Computed values

[r²SCAN] MoZrTi2O8 (P422), at 3 GPa: calculated band gap = 0.44 eV
[r²SCAN] Y3CuAg2Mg3 (P-62m): calculated band gap = 0.00 eV
[HSE06] CoNiAl12 (P-1), +2.4% uniaxial strain along [001]: calculated band gap = 0.00 eV
[HSE06+D3] MgSc2SnO6 (P-3m1): calculated band gap = 2.05 eV
[BEEF-vdW] Co3Ni2 (P-3m1): calculated band gap = 0.00 eV
[HSE06] Zr3O (P6322), at 20 GPa: calculated band gap = 0.00 eV
[LDA] Hf2PtSe3Te3 (Cm): calculated band gap = 0.21 eV
[PBEsol] CrMn3 (Pm-3m): calculated band gap = 0.00 eV
[HSE06] EuF3 (P63/m) (remark: doubtful): calculated band gap = 4.49 eV
[HISS] Hf3SiO (Cmcm), on the lattice of Ti3SiO: calculated band gap = 0.00 eV
[HSEsol+SOC] Hf3N4 (Pnma): calculated band gap = 1.87 eV; vs experiment: Hf3N4 (I-43d): band gap 1.8 eV (at an unstated temperature, by x-ray absorption and emission)
[HISS] URhAl (P-62m): calculated band gap = 0.00 eV; vs experiment: band gap 0 eV (a metal, no gap)
[PBEsol] Pb2CdSnSe2S2 (Pm), -0.8% biaxial strain in the (100) plane: calculated band gap = 0.00 eV
[B1WC] CsRbOsO4 (I-4), I-4 order with 78% unlike pairs: calculated band gap = 2.35 eV
[HSE06] C6H8Cl2N2Pd (P2/c), -1% biaxial strain in the (010) plane: calculated band gap = 2.78 eV
[MS0] CaPS3 (R-3), +4.5% uniaxial strain along [1-100]: calculated band gap = 3.40 eV